Al4P3As (Amm2) | r²SCAN | electron band mass 0.31 m_e
Ag2SiO3 (Cmcm) | PBE | electron band mass 0.65 m_e
Y2O2Te (I4/mmm), +2% biaxial strain in the (001) plane | r²SCAN | electron band mass 1.51 m_e
TiWO5 (I4mm) | PBE (remark: doubtful) | electron band mass 0.37 m_e
Al3B5As8 (Pmm2) | LDA | electron band mass 0.26 m_e
Sc3InAlN5 (Cm), +3.6% biaxial strain in the (100) plane, other dimensions held | PBE | electron band mass 0.50 m_e
8H-ZnS (P63mc), -2% biaxial strain in the (0001) plane | PBEsol+D3(BJ) | electron band mass 0.17 m_e [measured: unstrained ZnS (phase not stated): electron mass 0.28 m_e (at Γ)]
Cu4In3ScO8 (P2/m), on the lattice of Cu4In3GaO8 | PBEsol | electron band mass 0.51 m_e
β-Si3N4, +3.6% uniaxial strain along [1-100], other dimensions held | PBEsol (remark: doubtful) | electron band mass 0.69 m_e [measured: Si3N4 (amorphous): electron mass 0.5 m_e (film, approximate value)]
tetragonal SrTiO3 (I4/mcm), -3% biaxial strain in the (001) plane | LDA | electron band mass 0.65 m_e [measured: unstrained SrTiO3 (I4/mcm): electron mass 1.5 m_e (single crystal, quantum oscillations)]
anatase TiO2 (I41/amd), +3% biaxial strain in the (100) plane, other dimensions held | GFN1-xTB (tight binding) (remark: doubtful) | electron band mass 1.19 m_e [measured: unstrained TiO2 (anatase, I41/amd): electron mass 1 m_e (smallest effective mass, slightly oxygen-deficient)]
LaAlO3 (I4/mcm) | PW91 | electron band mass 0.56 m_e
La3Ti2N3O4 (I-4m2), -1% uniaxial strain along [110] | PBE | electron band mass 0.47 m_e
ZrSnS3Se (P3m1), +1.5% biaxial strain in the (0001) plane, other dimensions held | r2SCAN+D3(BJ) | electron band mass 0.62 m_e
YLuSi2O7 (C2) | PBE | electron band mass 0.48 m_e
Cs3SbAsCl9 (P3m1) | TPSS | electron band mass 0.81 m_e
Hf3Si3N8 (P-6) | vdW-DF2 | electron band mass 0.47 m_e
Ge2SSe (Pmn21), +2.4% biaxial strain in the (010) plane | TASK | electron band mass 0.29 m_e
tetragonal LiH2N, -4.5% biaxial strain in the (110) plane | optB88-vdW | electron band mass 0.58 m_e
Cs2LaLuS4 (C2/m) | r²SCAN (remark: doubtful) | electron band mass 0.53 m_e
Sr2Cl2BrI (R3m) | GLLB-SC | electron band mass 0.38 m_e
ZrGeSiO6 (P2) | r²SCAN | electron band mass 0.76 m_e
HfSnS4 (P-3m1), at 1 GPa | PBEsol | electron band mass 0.42 m_e
RbLaHfZrO6 (Cm), +1.5% shear strain between [010] and [001] | PBE (remark: doubtful) | electron band mass 0.80 m_e